Within r²SCAN's bands fitted to HSE06's (with spin-orbit coupling), ordered HgAs<sub>1.5</sub>P<sub>0.5</sub> (C2, monoclinic) is found to have a bandgap of the input band structure (HSE06 with SOC) of 0.60 eV. MgB<sub>2</sub>Se<sub>4</sub> (I-4, tetragonal) (bands: hse06, direction: fastest, kelvin: 300, field: 100, length: 50) was studied in ensemble Monte Carlo (on r²SCAN's valleys corrected by HSE06), where its Monte Carlo electron mobility along the field equals 78 cm2/V·s. The (10-17) facet of Ca<sub>3</sub>WO<sub>6</sub> (R3, rhombohedral) was studied in r²SCAN+U (remark: may be polar), where its surface formation energy equals 1.2 J m⁻². CaSn2O5 (Cmcm) was studied in r²SCAN, where its magnetization M equals 0.0 Bohr magnetons per atom. Rb<sub>6</sub>Sn<sub>2</sub>O<sub>7</sub> (P2<sub>1</sub>, monoclinic) was studied in r²SCAN, where its bulk modulus B equals 30 GPa. Fe<sub>4</sub>Co<sub>8</sub>Ga<sub>3</sub>Si (R-3m, rhombohedral) was studied in G₀W₀@PBEsol, where its electron lifetime at 2 eV (G0W0 on PBEsol) equals 4.0 fs, its PBEsol+G₀W₀ inelastic mean free path (IMFP) of 2 eV electrons equals 3.4 nm, its PBEsol+G₀W₀ inelastic mean free path (IMFP) of 5 eV electrons equals 1.0 nm, its τ<sub>h</sub> at 2 eV (G₀W₀, PBEsol starting point) equals 5.9 fs, its hole inelastic mean free path at 2 eV (G0W0 on top of PBEsol) equals 0.5 nm and its ratio of majority-spin to minority-spin electron inelastic mean free paths at 2 eV (G0W0 on PBEsol) equals 5.0. Within HSE06, ZnPtO<sub>3</sub> (R3c, rhombohedral) is found to have a calculated direct gap E<sub>g</sub>^dir of 2.47 eV. Within HSE06, 3R-AgScO<sub>2</sub> is found to have a calculated direct gap E<sub>g</sub>^dir of 4.15 eV and a calculated band gap with SOC of 3.51 eV. Experimentally, it has an optical gap of 3.8 eV (powder, diffuse reflectance). Within r²SCAN, Y3InTe6 (I41/amd) is found to have an E<sub>f</sub> of -1.3 eV atom⁻¹. Within r²SCANh, NaAu<sub>3</sub>Ga<sub>4</sub>S<sub>8</sub> (C2, monoclinic) is found to have a high-frequency relative permittivity of 5.10, a lowest zone-centre optical mode frequency of 17 cm^-1 and a wavenumber of the highest vibrational mode at the Brillouin zone center with TO–LO splitting of 412 cm^-1. CuMg2InTe4 (I-42m) was studied in r²SCAN+rVV10, where its average volume per atom equals 32 Å^3/atom. Within r²SCAN+rVV10, Ge4NdO12Sr3 (P4/mmm, tetragonal) is found to have a ρ of 6.53 g cm⁻³, a formation energy with respect to competing phases of 73 meV per atom and an electronic DOS g(E<sub>F</sub>) of 0.04 per eV per atom. The (02-21) facet of Fe<sub>8</sub>Co<sub>3</sub>Ni (P-3m1, trigonal) was studied in r²SCAN, where its surface formation energy equals 2.5 J m⁻². Within r²SCAN, Ti2NbO6 (I41/amd) is found to have an E<sub>f</sub> of -3.1 eV atom⁻¹. LaCo<sub>4</sub>Sn<sub>3</sub>Sb<sub>9</sub> (R3, rhombohedral) (temperature: 300, bands: hse06, doping: 19) was studied in Boltzmann transport at a constant relaxation time (r²SCAN's bands fitted to HSE06's, with spin-orbit coupling), where its n-type Seebeck coefficient S (10¹⁹ cm⁻³, 300 K, CRTA) equals -378 μV K⁻¹, its transport effective mass at an electron density of 10¹⁹ cm⁻³ and 300 K equals 0.50 m_e, its Fermi surface complexity factor at an electron concentration of 10¹⁹ cm⁻³ and 300 K equals 7.3, its doping-optimized n-type power factor at 300 K for a 10 fs scattering time equals 32.0 μW/(cm K²), its best-axis power factor S²σ at optimal electron doping at 300 K for a relaxation time of 10 fs equals 34.1 μW/(cm K²) and its n-type PF_best/PF_worst at 300 K and the optimal doping for the best axis equals 1.1. Within r²SCAN, ScSb3Te6 (R-3m) is found to have an e-ph coupling parameter for 0.05 excess electrons per atom using the r²SCAN functional of 0.31, a logarithmic average phonon frequency ω<sub>log</sub> at a doping of 0.05 electrons per atom in r2SCAN of 9.7 meV, an anisotropic T<sub>c</sub> at a doping of 0.05 electrons per atom (r2SCAN) of 0.0 K and a r2SCAN-calculated critical temperature for superconductivity at an electron doping level of 0.05 per atom of 0.0 K.